{"formula": "IBr3", "sg": "P-1", "case": "at 3 GPa", "xc": "r²SCAN+D3(BJ)", "average volume per atom [Å^3/atom]": 29.8}
{"formula": "kesterite Cu2ZnSnSe4", "case": "+0.5% biaxial strain in the (100) plane", "xc": "r²SCAN+rVV10", "average volume per atom [Å^3/atom]": 22.8, "experimental value": "unstrained Cu2ZnSnSe4 (I-42m): volume = 22.93 Å³/atom (diffraction)"}
{"formula": "Zr6In3C2As", "sg": "Cm", "xc": "MACE-MPA-0 (machine-learned potential)", "average volume per atom [Å^3/atom]": 19.7}
{"formula": "MgCd2S3", "sg": "Immm", "xc": "DFT-HSE06", "average volume per atom [Å^3/atom]": 19.5}
{"formula": "HfZr4WN6", "sg": "P3m1", "xc": "PET-MAD-S 1.6 (machine-learned potential)", "average volume per atom [Å^3/atom]": 11.6}
{"formula": "Mg3CdO4", "sg": "R-3m", "xc": "PBEsol+D3(BJ)+U", "average volume per atom [Å^3/atom]": 10.0}
{"formula": "AlB2N3", "sg": "Imm2", "xc": "optB88-vdW", "average volume per atom [Å^3/atom]": 7.5}
{"formula": "Rb4AlGa3Si2Ge2", "sg": "Imm2", "xc": "DFT-PBEsol", "average volume per atom [Å^3/atom]": 29.2}
{"formula": "PbGe2Si5", "sg": "P3m1", "xc": "DFT-PBEsol", "average volume per atom [Å^3/atom]": 22.6}
{"formula": "Cs2CdO2", "sg": "I4/mmm", "xc": "MACE-MPA-0 (machine-learned potential)", "average volume per atom [Å^3/atom]": 30.1}
{"formula": "LiTcCl6", "sg": "C2/m", "xc": "BEEF-vdW", "average volume per atom [Å^3/atom]": 25.6}
{"formula": "In3PSb2", "sg": "I-4m2", "xc": "DFT-HSE06", "average volume per atom [Å^3/atom]": 31.7}